First-principles data

Formula & Symmetry & Case & Theory & Result & expt. \\
\hline
AsSeF & P21/c & - & HSE06 hybrid DFT & calculated least direct gap 2.64 eV; calculated band gap with spin-orbit coupling 2.32 eV & - \\
ZnPSe2S & P-1 & - & HSE06 hybrid DFT & calculated least direct gap 3.34 eV; density 3.61 g/cm³; energy above competing phases 6 meV/atom & - \\
GdTiNbO6 & P2_1/c & - & HSE06 hybrid DFT & calculated band gap 5.1 eV & - \\
Ag4V2O7 & C2 & - & r2SCAN meta-GGA & formation energy -1.4 eV per atom & - \\
ZrPdAu2 & Pmmn & (201) surface & r2SCAN meta-GGA & work function 4.5 eV & - \\
Rh4Zr3Te4 & P-43m & - & r²SCAN+rVV10 & density 8.07 g/cm³; energy above competing phases -64 meV/atom; cohesive energy 5.60 eV/atom & - \\
Ga2SiTe & P-4m2 & - & r²SCAN+rVV10 & volume 25 Å³ per atom & - \\
β′-MoO3 & - & - & r²SCAN+U & volume 13 Å³ per atom & volume = 13.18 Å³/atom (diffraction) \\
Cu2ZnSiTeSe3 & Cm & - & r2SCAN meta-GGA & shear modulus 30 GPa; Young's modulus 79 GPa & - \\
Lu6Hf3N10 & Cmc2_1 & He interstitial defect & r2SCAN meta-GGA & binding energy of one added He atom -2.31 eV; volume that one added He atom takes up 5.6 Å³; change of the cell's net moment with one He atom added 0.00 μB & - \\
ZnGa2SnN4 & Pc & - & r2SCAN meta-GGA & shear modulus 90 GPa; Young's modulus 231 GPa & - \\
AcNbO4 & P2/c & - & r2SCAN meta-GGA & volume 15 Å³ per atom & - \\
LaIrO5 & P-1 & - & r2SCAN meta-GGA & bulk modulus 68 GPa & - \\
Zr6GeBiN2 & Pmmn & - & DFT (PBEsol) & volume 17 Å³ per atom & - \\
Sr3NiNb2O9 & P-3c1 & - & r2SCAN meta-GGA & density 5.69 g/cm³; energy above competing phases -36 meV/atom; cohesive energy 6.20 eV/atom & - \\
Ac4Al3CrO12 & P4/mmm & - & HSE06 hybrid DFT & calculated band gap 4.5 eV & - \\